When Al2 Ga1 In1 P4 (space group P-42m) (ε_[001] = +1.6%, uniaxial) is calculated with TM, the calculated Eg (direct) is 1.559 eV.
We ran MEAM (force field) on L12 FePd3 (space group Pm-3m) (at 10 GPa) and found that its lowest zone-center optical phonon frequency (negative if imaginary) is 138.9 cm^-1.
When F6 N1 O2 Pt1 (space group Cmmm) is calculated with r2SCAN+rVV10, the formation enthalpy is -1.11 eV/atom.
When Ag1 Zn2 Zr3 (space group P4mm) is calculated with HSE06 hybrid DFT, the DOS within ~0.2 eV of EF is 0.358 states/eV per atom.
We ran DFT-LDA on Cr1 Fe2 Pd2 (space group I4/mmm) (external pressure of 1.5 GPa) (remark: doubtful: the result may owe much to the strain of another method's geometry) and found that its magnetic moment per atom is 0.72 μB per atom.
When Te1 Zn1 (space group P6422) (+4.5% shear, axes [0001] and [1-100]) is calculated with HSE06 hybrid DFT, the calculated Eg (direct) is 1.260 eV, the E_strained − E_unstrained is 4.978 meV per atom and the τ is 1.353 GPa. In experiments on unstrained Te1 Zn1 (F-43m), the band gap is 2.26 eV (bulk).
We ran PET-OMat-S (machine-learned potential) on ordered Ga0.5Al0.5P (space group P-4m2) (ε_biax = -2.4% in the (110) plane) and found that its average lattice thermal conductivity at room temperature is 40.13 W/(m K), its lattice thermal conductivity κ⊥ (normal to c) at room temperature is 45.39 W/(m K), its c-axis component of the lattice thermal conductivity tensor at room temperature is 29.61 W/(m K) and its Tr(κL)/3 at room temperature with zero isotopic mass variance is 41.21 W/(m K).
When CrB-type CaSi is calculated with PET-OMAD-S (machine-learned potential), the average volume per atom is 23.0 Å³/atom. In the lab, it shows a volume of 24.22 Å³/atom (diffraction).